Calculated properties

V2CuRuNi2Ga2 [C222] / GGA-PBEsol / volume: 12.3 Å³ per atom
Ta4Cr3 [P6/mmm], uniaxial strain ∥ [0001]: +2.4% / HSE / volume: 15.4 Å³ per atom
KCoO2 [P4/nmm], ε_biax = +2% in the (001) plane / B3LYP (remark: not the ground state) / volume: 15.3 Å³ per atom [experimental value: unstrained KCoO2 (P4/nmm): volume 14.36 Å³/atom (diffraction)]
ZrMnCoGe [F-43m], -3% biaxial strain in the (001) plane / GGA-PBEsol / volume: 12.8 Å³ per atom